Calculated properties

Measurements on KBr (Fm-3m) find a C44 of 5.07 GPa (NaCl structure, single crystal, 298 K, adiabatic, ultrasonic). PBE0 predicts that rock-salt KBr [Fm-3m] has an elastic stiffness c33 of 32.7 GPa, an elastic stiffness c44 of 5.4 GPa and an elastic stiffness c66 of 5.4 GPa. r2SCAN0 predicts that Ba3O8V2 [R-3m] (remark: the highest polar mode's) has an ω_TO(Γ) of 916 cm-1. When InNaSe2 (R-3m) is measured, the volume is 23.79 Å³/atom (diffraction). HSE gives InNaSe2 [R-3m] a mean atomic volume of 24 Å³ per atom. As measured, CsIO3 (R3m) has a band gap of 4.2 eV (powder). LAK gives CsIO3 [R3m] a theoretical smallest valence-to-conduction band separation at the same k-point of 3.65 eV. Experimentally, ZnS (F-43m) has a C44 of 45.1 GPa (cubic, single crystal, 298 K, adiabatic). r2SCAN+D3 predicts that zinc-blende ZnS [F-43m] has an elastic stiffness c33 of 110 GPa, an elastic stiffness c44 of 50.5 GPa and an elastic stiffness c66 of 50.5 GPa. Experiment gives In2O3 (Ia-3) a formation enthalpy of -907.1 kJ/mol (298 K). r2SCANh gives bixbyite In2O3 a formation energy from the elements of -1.9 eV per atom. Experiment gives Fe3Pt (Pm-3m) a = 3.75 Å (L12 cubic, 300 K). PBE+D3 predicts that L12 Fe3Pt [Pm-3m] has an a-axis length of 3.697 Å. When ErO4V (I41/amd) is measured, the bulk modulus is 134 GPa (single crystal, single-crystal XRD in helium). vdW-DF2 gives zircon ErO4V a bulk elastic modulus of 129 GPa. In the lab, Ni3Sn4 (C2/m) shows a volume of 17.86 Å³/atom (diffraction). BEEF-vdW gives Ni3Sn4 [C2/m] a mean atomic volume of 19 Å³ per atom. In the lab, BaOSZn (Cmcm) shows a = 3.962, b = 12.854, c = 6.117 Å (240 K, diffraction, on the paper's own axes). revPBE+D3 predicts that BaOSZn [Cmcm] has an a-axis length of 3.926 Å, a length of lattice vector b of 12.835 Å and a lattice parameter c of 6.080 Å. In experiments on Cu2GeS3 (Cc), the longitudinal speed of sound is 5.66 km/s (298 K, ultrasonic) and the Debye temperature is 254 K (300 K). optB86b-vdW gives monoclinic Cu2GeS3 [Cc] a longitudinal acoustic velocity (v_L) of 5.23 km s⁻¹, a transverse sound velocity of 2.71 km s⁻¹ and a Debye temperature (Θ_D) of 338 K. As measured, Cr2O3 (R-3c) has a static permittivity of 11.9. r2SCAN, with HSE06's ε∞ predicts that corundum-type Cr2O3 has a static relative permittivity of 10. PBE+D3 predicts that orthorhombic CoP has an elastic stiffness c33 of 354 GPa, an elastic stiffness c44 of 126 GPa and an elastic stiffness c66 of 134 GPa. HSEsol gives Mn2Ti Laves phase (remark: in its own antiferromagnetic order) a magnetization M of 0.0 μB per atom. When Nb3Sn (Pm-3n) is measured, the volume is 18.64 Å³/atom (diffraction). r2SCAN+D3 predicts that A15 Nb3Sn [Pm-3n] has a mean atomic volume of 18 Å³ per atom. r2SCAN+U predicts that CeMoO4Cl [Pc] has an a-axis length of 9.585 Å, a length of lattice vector b of 5.846 Å, a lattice parameter c of 7.906 Å and a ∠(a, c) of 90.02 degrees.